Computed values

formula; symmetry; system; theory; remark; result; measured
triclinic Na4TeO5; P-1; -; PBEsol+D3(BJ); -; calculated min. direct gap 2.041 eV; -
monoclinic ordered Ga0.75Al0.25N; Pm; -2.25% biaxial strain parallel to (001); PBEsol; -; "strain energy 14.27 meV/atom; mean in-plane stress (negative in compression) -9.165 GPa"; -
trigonal ordered Cd0.5Zn0.5S; P3m1; +1% [0001] uniaxial strain; Stillinger-Weber (force field); -; average volume per atom 22 Å3/atom; -
trigonal SnHfS4; P-3m1; -; optB88-vdW; -; average volume per atom 23 Å3/atom; -
ReMo2S3Se3; -; atomically thin sheet, both in-plane lattice constants changed by -2%; PW91; -; D(E) averaged from about 0.2 eV below to about 0.2 eV above E_F 0.512 states/eV per atom; -
monoclinic zirconium tetrabromide; P2/c; lattice parameters set to ZrCl4 values; LDA; -; electron effective mass m* 1.52 m0; -
rhombohedral Pd4Au; R-3m; -; PBE; -; average volume per atom 16 Å3/atom; -
cubic ordered NaI0.75Cl0.25; Pm-3m; -; PBE+D3; -; m_h* (harmonic average over directions) 0.894 m0; -
hexagonal ReWS2Te2; P-6m2; -; rev-vdW-DF2; -; "crystal density 8.822 g/cm^3; average nearest-neighbor distance 2.570 angstrom; lattice parameter a 3.403 angstrom; cell length c 12.94 angstrom; ⟨d_NN⟩ (W site, 6-fold coordination) 2.718 angstrom"; -
orthorhombic MnPC; Pmm2; lattice parameters set to RePC values; PBEsol; -; magnetic moment per atom 1.1 μ_B/atom; -
vacancy-ordered double perovskite Rb2SeBr6; Fm-3m; -; PBE; -; "crystal density 3.788 g/cm^3; average nearest-neighbor distance 2.881 angstrom; lattice parameter a 10.85 angstrom; ⟨d_NN⟩ (Rb site, 12-fold coordination) 3.839 angstrom"; -
brookite titania; Pbca; +1.6% biaxial strain parallel to (010); GFN1-xTB (tight binding); -; average volume per atom 10 Å3/atom; unstrained TiO2 (Pbca): volume = 10.72 Å³/atom (diffraction)
orthorhombic GaInCdO4; Imma; -0.75% biaxial strain parallel to (100); HSE06@PBE; -; calculated min. direct gap 2.452 eV; -
cubic perovskite potassium cadmium fluoride; -; -; r2SCAN; -; "lattice parameter a 4.386 angstrom; crystal density 4.104 g/cm^3; average nearest-neighbor distance 2.374 angstrom; shortest K–neighbor distance in the first coordination shell 3.101 angstrom; longest K–neighbour distance in the first coordination sphere 3.101 angstrom"; -
triclinic ordered InSe0.5S0.5; P-1; -; PBE+D3; -; electron effective mass m* 0.25 m0; -
γ'-molybdenum monocarbide; P63/mmc; lattice parameters set to MoN values; PBEsol; -; calculated band gap E_g 0.0 eV; unstrained MoC (phase not stated): band gap = 0 eV (a metal, no gap)
trigonal Ta2Sc3; P3m1; -; PBEsol; -; "crystal density 8.093 g/cm^3; average nearest-neighbor distance 3.014 angstrom; lattice parameter a 3.048 angstrom; cell length c 25.33 angstrom; ⟨d_NN⟩ (Sc site, 12-fold coordination) 3.090 angstrom"; -
tetragonal NiPtCs4H4; P4/mmm; -; MACE-MPA-0 (machine-learned potential); -; average volume per atom 27 Å3/atom; -
LiBiSe2; R-3m; -; PBEsol; -; "crystal density 6.630 g/cm^3; average nearest-neighbor distance 2.829 angstrom; lattice parameter a 4.080 angstrom; cell length c 19.49 angstrom; ⟨d_NN⟩ (Li site, 6-fold coordination) 2.796 angstrom"; -
Cs4MgAs2Cl12; R-3m; +1% biaxial strain in the (10-10) plane, other dimensions held; PBEsol; doubtful; electron effective mass m* 0.55 m0; -
orthorhombic LiC; Immm; -1% biaxial strain parallel to (001); PBE; -; calculated min. direct gap 3.490 eV; -
orthorhombic BaK2Si4; Ima2; +1.5% biaxial strain parallel to (001); PBE; -; average volume per atom 31 Å3/atom; -
Be; P63/mmc; at 8 GPa; PBEsol; -; ρλ product along [001] 24.69 10⁻¹⁶ Ω m²; -
trigonal ordered ZrW0.5Mo0.5S4; P3m1; under 1 GPa pressure; PBE+D3(BJ); -; average volume per atom 19 Å3/atom; -